Computed values

- YIr (P6_3/mmc): PBEsol (remark: doubtful: two programs disagree under PBEsol) Drude plasma energy (mean over directions) 4.997 eV
- WMo8 (I4/mmm), +2.4% biaxial strain in the (100) plane: PBEsol volume 16 Å³/atom
- Sc2TeSe3 (P-4m2): HSE06 density of states within about 0.2 eV of the Fermi level 0.181 states/eV per atom
- ScRuRh2B (P4/mmm): revTPSS formation energy -0.6 eV/atom
- MgAg2TiS4 (I-42m): PBEsol hole mass (harmonic mean over directions) 2.323 m_e, shear modulus (Hill average) 12.02 GPa, Young's modulus (Hill average) 33.98 GPa, elastic constant C11 80.38 GPa, elastic constant C12 62.49 GPa
- TiHfTaGe6 (P2), at 1.5 gigapascals: MACE-MPA-0 (machine-learned potential) (remark: without LO-TO splitting) highest zone-center phonon frequency 282 cm-1
- RhBiSe (P2_13), constrained to the RhSbSe lattice: HSE06 calculated band gap 0.8 eV
- Y2O3 (Pbcn), at 15 GPa: PBEsol static dielectric constant 17; vs experimental value: Y2O3 (Ia-3): static permittivity = 15 (gate dielectric)
- La2RhSe (P4/mmm): mBEEF volume 27 Å³/atom
- LaMg (Imma): PET-MAD-S 1.6 (machine-learned potential) formation energy -0.1 eV/atom; vs experimental value: LaMg (Pm-3m): formation enthalpy = -0.124 eV/atom (298 K)
- ZrNi2Si2 (I4/mmm): HSE06 volume 13 Å³/atom; vs experimental value: volume = 13.61 Å³/atom (diffraction)
- Cu2PbTe3 (Imm2), constrained to the Cu2SnTe3 lattice: SevenNet-0 (machine-learned potential) lowest optical phonon at the zone centre (negative if imaginary) 14.34 cm⁻¹